DFT results

Formula  Space group  System  Theory  Remark  Result  observed
MgZn5S4Se2  Cm, #8  Cu at the Zn position (site 4 of 5), substitution level 1/10  DFT-HSE06  -  computed maximum gap around the Fermi energy 2.531 eV; computed E_gap (HOMO-LUMO) 0.000 eV  -
AgBi2Se3Cl  P21/m, #11  I at the Cl position, substitution level 1/4  DFT-PBEsol  -  computed maximum gap around the Fermi energy 0.404 eV; computed E_gap (HOMO-LUMO) 0.404 eV  -
Ba2V2O7  P-1  Mo substituting for V (5-fold site), 1 in 8  DFT-HSE06  -  computed maximum gap around the Fermi energy 2.589 eV; computed E_gap (HOMO-LUMO) 1.931 eV; total spin magnetic moment of the cell 1 μB; largest on-site spin moment 0.487 μB  -
K2PbSeTe  P-1, #2  Au at the Pb position, substitution level 1/6  DFT-PBEsol  doubtful: it relaxed to a cell whose proportions differ from the given one's by over 8%  computed maximum gap around the Fermi energy 1.019 eV; computed E_gap (HOMO-LUMO) 0.111 eV  -
germanium nitride  P31c, #159  Nb at the Ge position (site 2 of 2), substitution level 1/12  r2SCAN+D3(BJ)  -  computed maximum gap around the Fermi energy 2.238 eV; computed E_gap (HOMO-LUMO) 0.111 eV  -
ordered In0.625Al0.375As  Pm, #6  -  DFT-HSE06  -  computed maximum gap around the Fermi energy 1.208 eV; computed E_gap (HOMO-LUMO) 1.208 eV  -
CuBSSe  Cc, #9  -  DFT-HSE06  -  computed maximum gap around the Fermi energy 2.372 eV; computed E_gap (HOMO-LUMO) 2.372 eV  -
tetragonal strontium titanate  I4/mcm, #140  H at the Ti position, substitution level 1/8  DFT-PBEsol  doubtful: the moment doesn't fit the electron count, so bands are partly filled on this k-mesh  computed maximum gap around the Fermi energy 2.001 eV; computed E_gap (HOMO-LUMO) 0.000 eV  undoped SrTiO3 (perovskite, I4/mcm): band gap = 3.26 eV (single crystal, 3 K, optical absorption)
LiLa2AuO2Se2  P-4m2, #115  -  DFT-PBEsol  -  computed maximum gap around the Fermi energy 1.224 eV; computed E_gap (HOMO-LUMO) 1.224 eV  -
lead metastannate  R-3c, #167  Al at the Sn position, substitution level 1/6  DFT-HSE06  -  computed maximum gap around the Fermi energy 3.167 eV; computed E_gap (HOMO-LUMO) 0.000 eV  undoped PbSnO3 (Fd-3m): band gap = 2.8 eV (powder, UV-vis diffuse reflectance)
K2ScBiTe4  P2/m  Se substituting for Te (next to 2 Bi, 3 K and 1 Sc), 1 in 16  DFT-HSE06  -  computed maximum gap around the Fermi energy 2.087 eV; computed E_gap (HOMO-LUMO) 2.087 eV  -
nickel disulfide  -  nanosheet  DFT-PBEsol  -  computed maximum gap around the Fermi energy 0.877 eV; computed E_gap (HOMO-LUMO) 0.877 eV  -
yttrium fluoride  P-3c1, #165  neutral F vacancy (next to 6 F and 3 Y), calculated in a cell of 24 atoms  DFT-HSE06  -  computed maximum gap around the Fermi energy 6.560 eV; computed E_gap (HOMO-LUMO) 1.786 eV; total spin magnetic moment of the cell 1 μB; largest on-site spin moment 0.087 μB  -
ZnSi3O7  Cc, #9  neutral Zn vacancy, calculated in a cell of 44 atoms  DFT-r2SCAN  -  computed maximum gap around the Fermi energy 4.003 eV; computed E_gap (HOMO-LUMO) 0.000 eV  -
lisiguangite (CuPtBiS3)  -  Cd at the Cu position, Cd doping level: 25%  DFT-HSE06  -  computed maximum gap around the Fermi energy 1.169 eV; computed E_gap (HOMO-LUMO) 0.000 eV  -
K2CdAsH  P21/m, #11  -  DFT-HSE06  -  computed maximum gap around the Fermi energy 1.724 eV; computed E_gap (HOMO-LUMO) 1.724 eV  -